Simulation summary

Q: What does HSEsol give for AgHg2AlTe4 [I-42m]?
A: The calculated band gap is 0.9 eV.

Q: What does a learned potential, harmonic, on a structure that the potential relaxed and DFT didn't give for RbIn₂As₂ [#12]?
A: The lowest optical phonon at Γ (negative if imaginary) by a learned potential is 65 cm⁻¹, the highest phonon at Γ without the LO shift by a learned potential is 182 cm⁻¹, the lowest phonon among the waves that double the cell (negative if imaginary) by a learned potential is 31 cm⁻¹ and the top of the phonon spectrum by a learned potential is 183 cm⁻¹.

Q: What does PBEsol, with the gap widened to HSE06's give for MgCdSe₂ [#115]?
A: The electronic permittivity with the gap widened to HSE06's is 5.1 and the static permittivity with the gap widened to HSE06's is 8.1.

Task: estimate the HSE06 result for SrCa3Ti4O12 [Pm].
Answer: highest vibration at Γ, without the longitudinal shift, in HSE06 841 cm⁻¹, strength of the strongest infrared line in HSE06 9842 km/mol per formula unit, strength per volume of all the infrared lines in HSE06 163.91 km/mol per Å³ and share of the strongest infrared line in the strength of all, in HSE06 27 %

Q: What does BSE on r²SCAN give for Si₄Se₃S [#31]?
A: The linear dichroism of the S K edge is 0.13 Mb and the depth of the S K edge's first peak under the conduction band by the Bethe-Salpeter equation is -1.4 eV.

Q: What does r2SCAN give for WPt₁₂ [#204]?
A: The density is 20.39 g/cm³, the energy above competing phases is 70 meV/atom, the cohesive energy is 5.93 eV/atom and the states at Fermi level is 1.04 per eV per atom.

Q: What does r2SCAN give for Mg4Ag3Sn [R-3m]?
A: The density is 5.83 g/cm³, the energy above competing phases is 44 meV/atom, the cohesive energy is 2.50 eV/atom and the states at Fermi level is 0.29 per eV per atom.

Task: estimate the r²SCAN+rVV10 result for the (210) surface of MgCd₄Se₅ [#82].
Answer: ionization potential 6.1 eV

Q: What does the bands' velocities (r²SCAN, with PBEsol's spin-orbit correction) give for NaPt₃Be₂ [#123] (spin-orbit: if heavy)?
A: The plasma energy in r2SCAN, with any correction for spin-orbit coupling is 6.34 eV.

Task: estimate the r2SCAN result for GdIr2Ga2 [P4/nmm] (remark: the magnetic order is undecided).
Answer: largest atomic moment 7.07 μB, magnetisation 0.92 T, size of the spin polarisation at Fermi level 0.00 % and lead of parallel spins over the best other order 0.0 meV per magnetic atom

Task: estimate the AMSET without the carriers' screening of phonons (r²SCAN's bands fitted to HSE06's, with spin-orbit coupling) result for ZrGeO₃ [#148].
Answer: mobility of holes at 900 K by AMSET 4 cm²/(V s), peak power factor with holes at 900 K by AMSET 2.2 μW/(cm K²), Seebeck coefficient with 10¹⁹ holes per cm³ at 900 K by AMSET 375 μV/K, peak figure of merit with holes at 900 K for an assumed lattice 0.18, mobility of holes at 900 K by AMSET along the second-best axis 5 cm²/(V s) and rate at which polar phonons scatter holes in the pure crystal at 900 K 490.0 per ps

Task: estimate the r2SCAN result for MnCoB₃ [#63].
Answer: volume 8 Å³ per atom

Task: estimate the PBEsol result for CaGaGe [#194].
Answer: bulk modulus 53 GPa

Q: What does strained cells' levels (r²SCAN, without spin-orbit coupling) give for BaTe₃ [#113]?
A: The holes' deformation potential is 1.7 eV.

Q: What does r2SCAN give for the (101̄2) surface of Nb₂InC MAX phase [#194]?
A: The work function is 3.6 eV.

Task: estimate the PBEsol result for Ta6Fe16Si7 [Fm-3m].
Answer: shear modulus 158 GPa and Young's modulus 398 GPa

Task: estimate the r2SCAN result for Tb₄RhIn [#216].
Answer: shear modulus 33 GPa and Young's modulus 84 GPa

Task: estimate the r2SCAN result for Ba₆Mg₂₃ [#225].
Answer: volume 30 Å³ per atom

Q: What does r²SCAN+rVV10 give for chalcopyrite CuBSe₂?
A: The net magnetic moment is 0.0 μB per atom.

Task: estimate the HSE06+D3 result for Ba₂OTe [#129].
Answer: volume 30 Å³ per atom
Experimentally, it has a volume of 31.49 Å³/atom (200 K, diffraction).

Task: estimate the r2SCAN result for gamma-Ti₃O₅.
Answer: net magnetic moment 0.2 μB per atom

Task: estimate the r2SCAN result for ZnIn2SnP4 [I-42m].
Answer: density 4.62 g/cm³, energy above competing phases 8 meV/atom and cohesive energy 3.20 eV/atom

Task: estimate the r2SCAN result for the (101̄1) surface of LaHg₂ [#191].
Answer: work function 3.3 eV

Task: estimate the r2SCAN result for the (02-21) surface of Hf2MoAl3 [R-3m].
Answer: surface energy 2.0 J/m²

Task: estimate the Meep, on r²SCAN result for Y9In3N2 [P-3m1].
Answer: wire-grid extinction ratio at 193 nm 11.8 dB and wire-grid transmittance at 193 nm 26 %

Q: What does r2SCAN give for RbMn₂S₄ [#10]?
A: The volume is 24 Å³ per atom.

Q: What does r2SCAN give for Er₂SnC [#51] (no spin)?
A: The volume is 22 Å³ per atom.

Task: estimate the r2SCAN result for CePd₂Al₃ [#191].
Answer: largest atomic moment 0.86 μB, magnetisation 0.00 T, size of the spin polarisation at Fermi level 0.00 % and lead of parallel spins over the best other order -28 meV per magnetic atom
As measured, it has an ordered moment of 0.47 μB (polycrystal, for Ce, neutron powder diffraction).

Task: estimate the HSE06 result for In₃AsTe₃ [#8].
Answer: formation energy -0.4 eV per atom

Task: estimate the HSE06 result for In5P3Te3 [Pmm2].
Answer: free path beyond which half of the heat is carried at 300 K by the Boltzmann equation in HSE06 37.1 nm and share of the heat-carrying phonons' scattering that is by four-phonon collisions at 300 K by the Boltzmann equation in HSE06 23.1 %

Q: What does r2SCAN give for MnPt [P4/mmm]?
A: The largest atomic moment is 4.04 μB, the magnetisation is 0.00 T, the size of the spin polarisation at Fermi level is 0.00 % and the lead of parallel spins over the best other order is -185 meV per magnetic atom.
In experiments on it, the ordered moment is 4.3 μB (powder, for Mn, 295 K, neutron diffraction).

Q: What does r2SCAN give for Ta₅Sb₄ [#87]?
A: The volume is 21 Å³ per atom.
Experimentally, it has a volume of 20.62 Å³/atom (293 K, diffraction).